In5PAs4 (R3m), (11-20) surface, 6.4 Å film | PBEsol | conduction band minimum below the vacuum level: 4.57 eV
WMo2S3Se3 (Cm), two-dimensional crystal, 2 layers | PBE+D3(BJ) (remark: doubtful) | conduction band minimum below the vacuum level: 3.72 eV
beta-Si3N4 (0001) (P63/m), 5.9 Å film | HSE06@PBE | conduction band minimum below the vacuum level: 3.41 eV; vs measured: Si3N4 (amorphous): electron affinity = 2 eV
TlInSe2 (101) (I4/mcm), 7.6 Å film | HSE06 | conduction band minimum below the vacuum level: 3.36 eV
GeBiSbTe4 (Pm), two-dimensional crystal, 1 layer | RPBE (remark: doubtful) | conduction band minimum below the vacuum level: 4.06 eV
CdSiP2 (11-20) (R3m), 7.8 Å film | PBEsol | conduction band minimum below the vacuum level: 4.67 eV
In5Sb4Bi (11-20) (R3m), 7.0 Å film | PBEsol | conduction band minimum below the vacuum level: 4.42 eV
PbSe, (001)-oriented film, about 9 Å thick, with Mg for the outermost Pb | SCAN | conduction band minimum below the vacuum level: 4.37 eV
InAlPAs (11-20) (R3m), 8.1 Å film | RPBE | conduction band minimum below the vacuum level: 3.82 eV
NaSrP (P-62m), (10-10) surface, 13.3 Å film | PBEsol | conduction band minimum below the vacuum level: 2.13 eV
ZrTiO4 (100) (C2/m), 10.3 Å film | PBEsol | conduction band minimum below the vacuum level: 4.15 eV
Ga4N3Cl3 (Cm), sheet, 1 layer | LDA (remark: doubtful) | conduction band minimum below the vacuum level: 4.91 eV
In3AlAs4 (010) (Cm), 4.2 Å film | HSE06@PBE | conduction band minimum below the vacuum level: 3.37 eV
HfS3, two-dimensional crystal | HSE06 | conduction band minimum below the vacuum level: 4.56 eV
Ga2Al3P4As (11-20) (R3m), 7.9 Å film | PBE | conduction band minimum below the vacuum level: 4.22 eV
CdZn4S4Se (R3m), (11-20) surface, 3.9 Å film | PBEsol | conduction band minimum below the vacuum level: 3.31 eV
γ-InSe (R3m), two-dimensional crystal, 3 layers | r2SCAN+D3(BJ) | conduction band minimum below the vacuum level: 4.59 eV; vs measured: InSe (layered, R3m): electron affinity = 4.45 eV (few layers)
Mg2Zn3S5 (11-20) (R3m), 7.7 Å film | PBEsol | conduction band minimum below the vacuum level: 3.40 eV
anatase HfO2 (110), 4.2 Å film | LDA | conduction band minimum below the vacuum level: 2.97 eV; vs measured: HfO2 (phase not stated): electron affinity = 2.5 eV
In2Si2O7 (110) (C2/m), 10.3 Å film | LDA | conduction band minimum below the vacuum level: 5.23 eV
AlInO3 (10-10) (P63/mmc), 11.3 Å film | r²SCAN | conduction band minimum below the vacuum level: 3.84 eV
SnHgSe2 (Cm), two-dimensional crystal, 3 layers | r2SCAN+D3(BJ) (remark: doubtful) | conduction band minimum below the vacuum level: 4.74 eV
β-HgS (110) (F-43m), 14.6 Å film | PBEsol | conduction band minimum below the vacuum level: 5.21 eV
AgBiAsI (11-20) (R3m), 12.5 Å film | r²SCAN (remark: doubtful: the cells may differ in a second way, such as a distortion that only some of them made, so their differences needn't come from the stated change) | conduction band minimum below the vacuum level: 3.89 eV